formula & space group & case & functional & remark & result & observed \\
\hline
BaPtZn2Si & I4mm & - & vdW-DF3-opt2 & - & D(E) averaged from about 0.2 eV below to about 0.2 eV above E_F 0.428 states/eV per atom & - \\
BaSrRhGe & R3m & - & PBEsol & - & D(E) averaged from about 0.2 eV below to about 0.2 eV above E_F 1.082 states/eV per atom; Fermi velocity averaged over the Fermi surface 1.962 10⁵ m/s; Hill shear modulus 8.11 GPa; Young's modulus E in the Hill approximation 21.82 GPa; elastic stiffness constant C11 63.40 GPa; elastic stiffness constant C12 34.58 GPa & - \\
BaPdNiSi & R3m & - & LDA (VWN) & - & D(E) averaged from about 0.2 eV below to about 0.2 eV above E_F 0.664 states/eV per atom; Fermi velocity averaged over the Fermi surface 4.947 10⁵ m/s & - \\
γ-MoC & - & - & TM & - & D(E) averaged from about 0.2 eV below to about 0.2 eV above E_F 0.205 states/eV per atom; Fermi velocity averaged over the Fermi surface 5.672 10⁵ m/s & - \\
Ag4CuAl5 & P-6m2 & - & HSE06 & - & D(E) averaged from about 0.2 eV below to about 0.2 eV above E_F 0.218 states/eV per atom & - \\
SrZrPt2Zn2 & P-3m1 & - & r²SCAN+SOC & - & D(E) averaged from about 0.2 eV below to about 0.2 eV above E_F 0.653 states/eV per atom & - \\
Pt2Ge & I4/mmm & using the Pt2Si cell parameters & r²SCAN & - & D(E) averaged from about 0.2 eV below to about 0.2 eV above E_F 0.238 states/eV per atom; Fermi velocity averaged over the Fermi surface 11.01 10⁵ m/s; intraband plasma frequency ω_p (isotropic average) 7.313 eV; Drude plasma frequency for light polarized in the basal plane 6.027 eV; intraband plasma energy for polarisation parallel to the c axis 9.369 eV; mean ρ_0 × λ over crystal directions 11.02 10⁻¹⁶ Ω m² & - \\
Mg2Au3Zn3 & Amm2 & - & HSE06 & - & D(E) averaged from about 0.2 eV below to about 0.2 eV above E_F 0.220 states/eV per atom & - \\
TiRuW2N4 & Pmm2 & - & r²SCAN & - & D(E) averaged from about 0.2 eV below to about 0.2 eV above E_F 0.418 states/eV per atom & - \\
MoSbBi & I4/mmm & at p = 1 GPa & r²SCAN-L & - & D(E) averaged from about 0.2 eV below to about 0.2 eV above E_F 0.559 states/eV per atom & - \\
VSeTe & P3m1 & - & rVV10 & - & D(E) averaged from about 0.2 eV below to about 0.2 eV above E_F 0.838 states/eV per atom; Fermi velocity averaged over the Fermi surface 1.634 10⁵ m/s; spin polarization ratio near the Fermi energy 70.46 %; maximum local spin moment 1.194 μB & - \\
MgSc3Cu2 & P4/mmm & using the MgSc3Ru2 cell parameters & OFR2 & - & D(E) averaged from about 0.2 eV below to about 0.2 eV above E_F 0.673 states/eV per atom & - \\
TaMoSSe3 & P3m1 & - & r²SCAN+rVV10 & - & D(E) averaged from about 0.2 eV below to about 0.2 eV above E_F 0.408 states/eV per atom & - \\
TaRhCoZn & I-4m2 & at p = 10 GPa & r²SCAN-L & - & D(E) averaged from about 0.2 eV below to about 0.2 eV above E_F 0.358 states/eV per atom; Fermi velocity averaged over the Fermi surface 5.312 10⁵ m/s & - \\
Ba2CuO3 & Immm & - & LDA+U & - & D(E) averaged from about 0.2 eV below to about 0.2 eV above E_F 0.119 states/eV per atom & - \\
TiCo2Al & Fm-3m & using the TiAg2Al cell parameters & PBEsol & - & D(E) averaged from about 0.2 eV below to about 0.2 eV above E_F 0.572 states/eV per atom; Fermi velocity averaged over the Fermi surface 3.039 10⁵ m/s; spin polarization ratio near the Fermi energy 42.02 %; maximum local spin moment 0.856 μB & - \\
MnFeSn2 & Fm-3m & - & MS1 & - & D(E) averaged from about 0.2 eV below to about 0.2 eV above E_F 0.664 states/eV per atom; Fermi velocity averaged over the Fermi surface 5.992 10⁵ m/s; spin polarization ratio near the Fermi energy -41.73 %; maximum local spin moment 3.896 μB & - \\
TaMoN2 & Pmn21 & - & HSE12s+SOC & - & D(E) averaged from about 0.2 eV below to about 0.2 eV above E_F 0.345 states/eV per atom & - \\
Sr2NbO4 & I4/mmm & at 5 GPa & TM & - & D(E) averaged from about 0.2 eV below to about 0.2 eV above E_F 0.402 states/eV per atom & - \\
LaAg2Al2 & I4/mmm & at p = 6 GPa & r²SCAN & - & D(E) averaged from about 0.2 eV below to about 0.2 eV above E_F 0.547 states/eV per atom & - \\
CaLaCoGa & F-43m & - & PBEsol+SOC & not the ground state & D(E) averaged from about 0.2 eV below to about 0.2 eV above E_F 0.987 states/eV per atom; maximum local spin moment 1.314 μB; maximum absolute local orbital moment 0.134 μB & - \\
In3Te4 & R-3m & -1.5% uniaxial strain parallel to [1-100] & rVV10 & - & D(E) averaged from about 0.2 eV below to about 0.2 eV above E_F 0.270 states/eV per atom; E_strained − E_unstrained 1.069 meV/atom; axial stress under uniaxial loading (tensile positive) -0.729 GPa & - \\
HfNb2Mo & P4/mmm & - & r²SCAN & - & D(E) averaged from about 0.2 eV below to about 0.2 eV above E_F 1.169 states/eV per atom; Fermi velocity averaged over the Fermi surface 4.277 10⁵ m/s & - \\
Pd & - & +1.5% (111) biaxial strain & PBEsol & - & D(E) averaged from about 0.2 eV below to about 0.2 eV above E_F 2.191 states/eV per atom; Fermi velocity averaged over the Fermi surface 2.970 10⁵ m/s; intraband plasma frequency ω_p (isotropic average) 7.403 eV; Drude plasma frequency for light polarized in the basal plane 7.203 eV; intraband plasma energy for polarisation parallel to the c axis 7.788 eV; mean ρ_0 × λ over crystal directions 4.052 10⁻¹⁶ Ω m² & unstrained Pd (Fm-3m): plasma energy = 6.5 eV (crystalline, Drude fit), plasma energy = 5.46 eV (Drude fit by eye to infrared optical constants), plasma energy = 5.67 eV (from infrared Drude fit, optical) \\